Computed values

As measured, VFe (Pm-3m) has a shear modulus of 65.6 GPa (ultrasonic pulse-echo). At the r²SCAN level, VFe [Cmmm] shows a shear modulus of elasticity of 87 GPa and an elastic modulus (E) of 224 GPa.